We ran PBE on Nb (space group Im-3m) and found that its lattice constant a is 3.308 Å, its density is 8.525 g/cm³ and its mean distance to the nearest neighbour is 2.865 Å. Experiment gives it a = 3.3 Å (body-centred cubic, 300 K, X-ray diffraction) and a density of 8.57 g/cm³ (cubic, 298 K).

We ran CHGNet 0.3.0+D3(BJ) (machine-learned potential) on tetragonal LaOCl (space group P4/nmm, No. 129) (+1.5% (001) biaxial strain) and found that its volume is 19.4 Å³/atom. Experimentally, unstrained LaOCl (P4/nmm) has a volume of 19.47 Å³/atom (293 K, diffraction).

When Na2CoSnO4 (space group C2/m, No. 12) is calculated with PBE (remark: doubtful), the hole mass (harmonic mean over directions) is 5.601 m_e.

We ran PBE+D3(BJ) on rhombohedral Sb2Se3 (space group R-3m) and found that its volume is 26.2 Å³/atom. As measured, Sb2Se3 (Pnma) has a volume of 27.09 Å³/atom (diffraction).

We ran PBE on ZrTaSi2 (space group Cmmm, No. 65) and found that its formation energy is -0.38 eV/atom.

When TiTaMoAl (space group F-43m, No. 216) is calculated with PBE (remark: without LO-TO splitting), the highest zone-center phonon frequency is 318 cm-1.

When ScInGaAlS6 (space group R3) (-1.5% biaxial strain in the (11-20) plane) is calculated with PBE0, the computed smallest direct gap is 3.453 eV.

We ran PBE+D3(BJ) on PbZnSiS4 (space group R3m, No. 160) (-0.5% (0001) biaxial strain) and found that its strain normal to the (0001) plane is 0.205 %.